r²SCAN run on cubic magnesium stannide, +3% biaxial strain in the (001) plane, other dimensions held finished: density of states within about 0.2 eV of the Fermi level = 0.040 states/eV per atom, energy relative to the unstrained cell = 15.14 meV/atom, mean in-plane stress, positive in tension = 2.921 GPa
GGA-PBEsol run on Ta₃TiC₄ [P4/mmm, tetragonal] finished: lattice constant a = 3.118 Å, lattice constant c = 8.815 Å, density = 12.37 g/cm³, mean distance to the nearest neighbour = 2.172 Å
GGA-PBEsol run on cubic boron arsenide, +0.75% biaxial strain in the (001) plane finished: longitudinal speed of sound in a polycrystal = 7.642 km/s, transverse speed of sound in a polycrystal = 4.943 km/s, elastic Debye temperature = 674.7 K [expt.: unstrained BAs (F-43m): Debye temperature = 668 K (single crystal, calorimetric, low-temperature heat capacity)]
PET-OMAD-S (machine-learned potential) run on CdZn₂S₃ [I4̄m2, tetragonal] (remark: without LO-TO splitting) finished: top optical phonon = 314 cm⁻¹
GGA-PBEsol run on magnesium cyanamide (MgCN₂) [R3̄m, rhombohedral] finished: calculated smallest direct gap = 4.496 eV
r²SCAN run on zinc-blende aluminum arsenide, at 4 GPa finished: hole mass (harmonic mean over directions) = 0.281 m_e
GGA-PBE run on In₂BPSb₂ [I4̄m2, tetragonal] finished: energy of formation = 0.19 eV per atom
r2SCAN+SOC run on TiAlN [I4̄m2, tetragonal] finished: density of states within about 0.2 eV of the Fermi level = 0.599 states/eV per atom
r²SCAN run on GaBAs₂ [R3m, rhombohedral] finished: calculated smallest direct gap = 0.602 eV
MACE-MPA-0 (machine-learned potential) run on silver (Ag) [Fm3̄m, cubic], at 10 GPa finished: volume = 16.5 Å³ per atom [expt.: Ag (Fm-3m) at ambient pressure: volume = 17.06 Å³/atom (diffraction)]
r2SCAN+D3(BJ) run on GeSiC₂ [P6̄m2, hexagonal], -2% uniaxial strain along [1-100] finished: mean electron mass = 0.46 electron masses
PBE+D3(BJ) run on tetragonal SiS2 [I-42d] finished: volume = 21.0 Å³ per atom [expt.: volume = 21.34 Å³/atom (diffraction)]